First-principles data

[r2SCAN] SrCu(SeO3)2 (C2/c): theoretical electronic band gap = 1.5 eV
[r2SCAN] TiCrB2 (Amm2): theoretical electronic band gap = 0.0 eV
[r2SCANh] NaY3SiS7 (P6_3): theoretical electronic band gap = 3.2 eV
[r2SCAN] EuCo2As2 (I4/mmm): theoretical electronic band gap = 0.0 eV
[r2SCAN+rVV10] MgAl2Ge2N4 (P-3m1): theoretical electronic band gap = 2.0 eV
[PBE] layered perovskite cesium antimony bromide: theoretical electronic band gap = 2.0 eV; vs measured: optical gap = 2.5 eV (layered vacancy-ordered perovskite, powder, UV-vis reflectance)
[r2SCAN] Ti3Al5Ge2 (I4/mmm): theoretical electronic band gap = 0.0 eV
[HSE06] BaBe2Si2O7 (Pmn2_1): theoretical electronic band gap = 7.6 eV
[r2SCAN+D4] BiSc2Se3I3 (Pmmn): theoretical electronic band gap = 1.9 eV
[HSE06] Zn2In2S5 (R3m): theoretical electronic band gap = 0.7 eV; vs measured: band gap = 2.5 eV (IIIa, 300 K, direct, E perpendicular to c, reflection)
[r2SCAN+rVV10] RbCo2TeO6 (Ama2): theoretical electronic band gap = 1.6 eV
[r2SCAN+rVV10] Li3AlS3 (C2): theoretical electronic band gap = 4.2 eV